{"compound": "CuAu-ordered InGaSb2", "space_group": "#115", "method": "GGA-PBE", "remark": "without LO-TO splitting", "highest phonon wavenumber at q = 0 (without LO–TO splitting) [cm^-1]": 195}
{"compound": "O2 Sn1 Zn1", "space_group": "#166", "method": "GGA-PBE", "atomic volume [Å³/atom]": 13.3}
{"compound": "Co2 La2 O3 Se2", "space_group": "#139", "system": "nonmagnetic calculation", "method": "GGA-PBEsol", "lattice parameter a [Å]": 3.983, "lattice constant c [Å]": 16.92, "mass density [g/cc]": 7.446, "mean nearest-neighbour (NN) spacing [Å]": 2.260, "measured": "Co2 La2 O3 Se2 (I4/mmm): a = 4.052, c = 18.344 Å (10 K, diffraction)"}
{"compound": "Cr1 N1 Ti1", "space_group": "#156", "method": "WC", "remark": "doubtful: it includes the strain energy of another functional's geometry", "formation energy from the elements [eV per atom]": -0.96}
{"compound": "YSc4N5", "space_group": "Immm", "system": "-1.6% biaxial strain in the (001) plane", "method": "r²SCAN", "lattice parameter a [Å]": 3.189, "b lattice parameter [Å]": 4.534, "lattice constant c [Å]": 16.37, "mass density [g/cc]": 4.752, "mean nearest-neighbour (NN) spacing [Å]": 2.239, "minimum first-shell distance around Sc [Å]": 2.225}
{"compound": "Si1 Sn1 Te1", "space_group": "#129", "system": "biaxially strained by +1.6% in the (001) plane", "method": "rVV10", "remark": "doubtful", "E(ε) − E(0) [meV atom⁻¹]": 3.694}
{"compound": "Co3 Nb2 Pt3", "space_group": "#115", "method": "GGA-PBEsol", "net magnetization [μB per atom]": 0.10}
{"compound": "RuNiCu", "space_group": "P3m1", "method": "SevenNet-0 (machine-learned potential)", "GH [GPa]": 48.01, "E_Hill [GPa]": 131.1, "C11 [GPa]": 239.3, "C12 [GPa]": 152.2, "C13 [GPa]": 100.2, "C33 [GPa]": 281.1}